First-principles data

Formula	Space group	Case	measured	Functional	Atomic volume [Å^3/atom]
HfNbAlC	P-6m2	-	-	DFT-PBE	15.5
TiIn3O6	R3	-	-	DFT-PBEsol	12.2
Hf1 N3 Nb2	P-3m1, trigonal	-	-	DFT-PBEsol	10.8
ordered Hf0.5Ti0.5O2	R-3m, rhombohedral	-	-	DFT-PBEsol	9.9
Co2 Fe3	Fmmm, orthorhombic	-	-	PET-OMat-S (machine-learned potential)	11.4
SnPb5C4Ge2	P3m1	at 2 GPa	-	MACE-MPA-0 (machine-learned potential)	21.3
ordered Si0.5Sn0.5	Pm-3m, cubic	-	-	MACE-MPA-0 (machine-learned potential)	21.4
Mg1 O6 Sn5	P4mm, tetragonal	-0.8% equibiaxial strain in (001)	-	PET-OMat-S+D3(BJ) (machine-learned potential)	16.8
Cu1 Fe1 Ni4 S8	F-43m, cubic	+2% uniaxial strain parallel to [111]	-	PET-OMAD-S (machine-learned potential)	14.5
Cd5 Mn1 Se2 Te4	Cm, monoclinic	-	-	MACE-MPA-0 (machine-learned potential)	33.8
ordered MoSi0.5Ge1.5	Pm, monoclinic	at 10 GPa	-	CHGNet 0.3.0 (machine-learned potential)	14.7
Si2N2O	Cmc21	-2% uniaxial strain along [100]	unstrained Si2N2O (Cmc21): volume = 11.82 Å³/atom (diffraction)	PET-MAD-S 1.6+D3(BJ) (machine-learned potential)	11.6
Co1 Fe3 Ni2	C2/m, monoclinic	+2% equibiaxial strain in (001)	-	DFT-PBE	11.5
Sb2Te3	R-3m	-	volume = 31.24 Å³/atom (diffraction)	PBE+D3	32.3
famatinite (Cu3SbS4)	-	+1% equibiaxial strain in (001)	unstrained Cu3SbS4 (I-42m): volume = 19.55 Å³/atom (diffraction)	DFT-PBEsol	19.1
ordered Ge0.125Si0.875C	P3m1, trigonal	+1% uniaxial strain parallel to [0001]	-	r²SCAN+rVV10	10.6